| Crystal | Symmetry | System | measured | Method | Volume [Å³ per atom] |
|---|---|---|---|---|---|
| Tl₂LaAcSe₃S | Pm | - | - | GGA-PBEsol | 31 |
| skippenite (Bi2Se2Te) | R-3m | +0.75% biaxial strain in the (0001) plane | unstrained Bi2Se2Te (R-3m): volume = 29.43 Å³/atom (diffraction) | HSE06+D3(BJ) | 29 |
| KAgZrF6 | P312 | - | - | SevenNet-0+D3(BJ) (machine-learned potential) | 18 |
| CdAu5Al | P4/mmm | - | - | r²SCAN | 18 |
| BiLaO₄ | C2/c | - | - | r²SCAN | 15 |
| ordered AlP₀.₅As₀.₂₅Sb₀.₂₅ | P4̄m2 | - | - | GFN1-xTB (tight binding) | 22 |
| Al₂B₃N₄P | Imm2 | - | - | PET-OMAD-S (machine-learned potential) | 9 |
| VCu₂BaS₄ | I222 | - | - | PET-OMat-S (machine-learned potential) | 23 |
| Ba₂PI | R3̄m | - | - | r²SCAN | 41 |
| B₂NP | P4̄m2 | +2% axial strain in the [001] direction | - | GFN1-xTB (tight binding) | 9 |
| MgCa₂PAs | Cmc2₁ | (010) biaxial strain, ε = +1.6% | - | r²SCAN | 25 |
| Sn₄Ni | I4/mmm | (001) biaxial strain, ε = +2.4% | - | optB88-vdW | 25 |
| VTa2B2 | P4/mbm | - | - | GGA-PBEsol | 11 |
| IrRu₅MoW | Amm2 | - | - | GGA-PBEsol | 14 |
| Ca2MgTe2S | Immm | - | - | GGA-PBEsol | 27 |
| Ga4InAs5 | I-4m2 | - | - | GFN1-xTB (tight binding) | 24 |
| ZnPt₂TiLa | I4̄m2 | (100) biaxial strain, ε = +1.5% | - | SevenNet-l3i5 (machine-learned potential) | 20 |
| GaZr₃ | Pm3̄m | - | - | SCAN+rVV10 | 20 |
| Be4SO3 | P-43m | - | - | AM05 | 9 |
| ordered Ga₀.₂₅Al₀.₇₅As₀.₇₅Sb₀.₂₅ | R3m | - | - | GFN1-xTB (tight binding) | 23 |
| Cu₂YLaSi₂ | P3̄m1 | - | - | GGA-PBEsol | 19 |
| PdV₅ | Cmmm | - | - | r²SCAN | 13 |
| MoNbN | P31m | - | - | TM | 13 |
| Rb₄HCl₂Br | P2/m | -0.5% axial strain in the [100] direction | - | B1WC | 35 |